DFT results

niobium molybdenum vanadium oxide NbMoV2O8 in Pmmm, orthorhombic | MACE-MPA-0 (machine-learned potential) | V/N 11.5 A^3/atom
cesium phosphide Cs3P in Fm-3m, cubic, at p = 2 GPa | DFT (LDA) | V/N 33.7 A^3/atom
α-tin in Fd-3m, cubic | PET-OMat-S (machine-learned potential) | V/N 36.8 A^3/atom; vs expt.: volume = 34.19 Å³/atom (diffraction)
strontium phosphide Sr3P4 in Fdd2, orthorhombic | DFT-PBE | V/N 26.6 A^3/atom; vs expt.: volume = 25.90 Å³/atom (diffraction)
magnesium cadmium cobalt oxide MgCd2CoO4 in P3m1, trigonal | DFT (LDA) (remark: not the ground state) | V/N 13.2 A^3/atom
Cd5STe4 in I4/mmm | PET-OMat-S (machine-learned potential) | V/N 27.6 A^3/atom
barium lead tin oxide BaPbSn2O6 in P4/mmm, tetragonal | DFT-r2SCAN | V/N 13.9 A^3/atom
PbHg3SeTe3 in P4/mmm, tetragonal, at p = 1.5 GPa | PET-OMAD-S (machine-learned potential) | V/N 26.8 A^3/atom
In2Al2N3Sb in P3m1, trigonal, at p = 2 GPa | DFT (LDA) | V/N 15.6 A^3/atom
zirconium hafnium oxide ZrHfO4 in P4/mmm, tetragonal | MACE-MPA-0 (machine-learned potential) | V/N 11.2 A^3/atom
hafnium arsenide HfAs in Fm-3m, cubic | RPBE | V/N 20.7 A^3/atom
Pb4Bi2PN in Amm2, orthorhombic | DFT-PBE | V/N 27.7 A^3/atom
zinc-blende aluminum antimonide, biaxial ε∥ = -1.5%, (110) plane | DFT-PBE | V/N 29.5 A^3/atom; vs expt.: unstrained AlSb (F-43m): volume = 28.86 Å³/atom (diffraction)
GeSi3O8 in P3, trigonal, biaxial ε∥ = +2%, (10-10) plane | DFT-PBE | V/N 17.3 A^3/atom
calcium copper tin oxide CaCuSnO4 in I4mm, tetragonal, at p = 3 GPa | MACE-MPA-0 (machine-learned potential) | V/N 11.9 A^3/atom
lutetium palladium germanide LuPdGe in P63mc, hexagonal | DFT-r2SCAN | V/N 18.9 A^3/atom
In3Ga3N4As2 in P3m1, trigonal | DFT (LDA) | V/N 16.6 A^3/atom
Zn3Hg3S3TeSe2 in P31m, trigonal | Stillinger-Weber (force field) | V/N 24.9 A^3/atom
Li2TaNbO6 in R3, -1% biaxial strain in the (0001) plane | DFT-PBEsol | V/N 10.9 A^3/atom
strontium zirconium niobium oxide Sr2ZrNbO6 in P4/mmm, tetragonal, at p = 8 GPa | DFT-r2SCAN | V/N 13.2 A^3/atom
ZnTiCO in R3m, rhombohedral, biaxial ε∥ = +1%, (10-10) plane | DFT-PBE | V/N 13.0 A^3/atom
monoclinic lithium metatitanate | rigid-ion Morse (force field) | V/N 9.1 A^3/atom; vs expt.: volume = 8.86 Å³/atom (diffraction)
Pd3Rh3SbBi5 in Cm, +1.2% uniaxial strain along [010] | DFT-PBE | V/N 22.2 A^3/atom
Ge5C in I-4m2 | GFN1-xTB (tight binding) | V/N 20.2 A^3/atom
K2Li2AsBr in R3m, at 1 GPa | PET-OMAD-S+D3(BJ) (machine-learned potential) | V/N 28.7 A^3/atom
calcium cobalt vanadium oxide CaCo3VO8 in R-3m, rhombohedral | PBE+U | V/N 11.8 A^3/atom
SnSiGe2 in Fmm2, orthorhombic, biaxial ε∥ = +3%, (001) plane | DFT-PBEsol | V/N 27.0 A^3/atom
CuAu-I ordered InGaAs2 in P-4m2, tetragonal, biaxial ε∥ = +1.5%, (001) plane | DFT-PBEsol | V/N 25.8 A^3/atom
In4AlBN6 in P3m1, trigonal | CHGNet 0.3.0 (machine-learned potential) | V/N 13.5 A^3/atom
TiSi3C4 in P-4m2, tetragonal, uniaxial strain ∥ [001]: +1.2% | DFT-PBEsol | V/N 11.0 A^3/atom
silver lead gold antimonide Ag3Pb3AuSb in Pmm2, orthorhombic | DFT-PBEsol | V/N 23.8 A^3/atom
RhGe in Pm-3m | DFT (LDA) | V/N 13.7 A^3/atom; vs expt.: RhGe (Pnma): volume = 15.01 Å³/atom (diffraction)